DFT results

crystal & method & computed band gap [eV] & lab value \\
\hline
B1 BeO & DFT (PBEsol) & 8.27 & BeO (wurtzite, P63mc): band gap = 10.6 eV \\